DFT results

## beta-SnF2 (P2_12_12_1), [100] axis strained uniaxially by +2%
rev-vdW-DF2 results
V/N: 17.4 Å^3/atom
lab value: unstrained SnF2 (P212121): volume = 18.11 Å³/atom (diffraction)